Measurements on unstrained SrCu2O2 (I41/amd) find a band gap of 3.3 eV. When SrCu2O2 (space group I41/amd) (-2% uniaxial strain along [001]) is calculated with r²SCAN, the calculated direct band gap is 2.106 eV.